Within r2SCAN+rVV10, Fr4CsAgBi2 (R-3m) is found to have a volume of 49 Å³ per atom. KCaBi (P4/nmm) was studied in DFT-PBE, where its volume equals 42 Å³ per atom. Ca5Mn4O10 (C2) was studied in r2SCAN+U, where its volume equals 13 Å³ per atom. Sc3Pt5 (Cmmm) was studied in DFT-PBE, where its volume equals 17 Å³ per atom. NaPdZr2F11 (C2/m) was studied in DFT-PBE, where its volume equals 16 Å³ per atom. As measured, it has a volume of 14.82 Å³/atom (diffraction). spinel Lu2CdS4 was studied in r2SCAN+rVV10, where its volume equals 24 Å³ per atom. Experiment gives it a volume of 23.41 Å³/atom (diffraction). Within DFT-r2SCAN, potassium hexafluoroiridate(V) (KIrF6) (R-3) is found to have a volume of 15 Å³ per atom. Within DFT-r2SCAN, BaAuF5 (Cmme) is found to have a volume of 17 Å³ per atom. CaAuSn (Imm2) was studied in DFT-PBE, where its volume equals 25 Å³ per atom. Experimentally, CaAuSn (Pnma) has a volume of 23.54 Å³/atom (diffraction). YCoGeH2 (P63/mmc) was studied in DFT-r2SCAN, where its volume equals 12 Å³ per atom. VCr6Al (P4/mmm) was studied in DFT-PBE, where its volume equals 12 Å³ per atom. MgFeO2(OH) (P-3m1) was studied in r2SCAN+rVV10, where its volume equals 10 Å³ per atom. Within r2SCAN+rVV10, Cs2ZnOs(CN)6 (Fm-3m) is found to have a volume of 18 Å³ per atom. Within DFT-r2SCAN, Bi3AsO6 (R-3m) is found to have a volume of 18 Å³ per atom. Within DFT-r2SCAN, Li2MnO2 (Immm) is found to have a volume of 10 Å³ per atom. Measurements on Li2MnO2 (P-3m1) find a volume of 9.38 Å³/atom (diffraction). Cs2PdI4Cl (Amm2) was studied in r2SCAN+rVV10, where its volume equals 40 Å³ per atom. lithium zirconium chloride (Li2ZrCl6) (R-3) was studied in r2SCAN+rVV10, where its volume equals 22 Å³ per atom. Na4SiSe4 (P-421c) was studied in r2SCAN+rVV10, where its volume equals 25 Å³ per atom. Measurements on Na4SiSe4 (Pnma) find a volume of 25.83 Å³/atom (294 K, diffraction). Cs5Au3Sn2 (P-4) was studied in DFT-r2SCAN, where its volume equals 48 Å³ per atom. UAlSi (P6/mmm) was studied in DFT-PBE, where its volume equals 20 Å³ per atom. LiPd7 (Fm-3m) was studied in DFT-PBE, where its volume equals 15 Å³ per atom. NaMn2Mo2O10H3 (C2/m) was studied in r2SCAN+rVV10, where its volume equals 11 Å³ per atom. LaMnCo4 (Cmmm) was studied in DFT-r2SCAN, where its volume equals 15 Å³ per atom. Within r2SCAN+rVV10, Ba(OH)2·H2O (Pmn21) is found to have a volume of 10 Å³ per atom. Within DFT-r2SCAN, ZrAsTe (Pnma) is found to have a volume of 22 Å³ per atom. Within r2SCAN+U, NaMnVO4 (R-3) is found to have a volume of 14 Å³ per atom. In experiments on NaMnVO4 (Pnma), the volume is 12.49 Å³/atom (293 K, diffraction). cobalt(II,III) oxide (Co3O4) (I-4) was studied in r2SCAN+U, where its volume equals 13 Å³ per atom. As measured, Co3O4 (Fd-3m) has a volume of 9.43 Å³/atom (301 K, diffraction). Rb2AuSb (Cmcm) was studied in DFT-PBE, where its volume equals 39 Å³ per atom. Within r2SCAN+rVV10, NbNBr (Pmmn) is found to have a volume of 19 Å³ per atom. PbMo6Se6S2 (P1) was studied in DFT-r2SCAN, where its volume equals 21 Å³ per atom. GdTiN2 (R-3m) was studied in DFT-PBE, where its volume equals 12 Å³ per atom. Within r2SCAN+U, Rb2InCrF6 (Fm-3m) is found to have a volume of 18 Å³ per atom.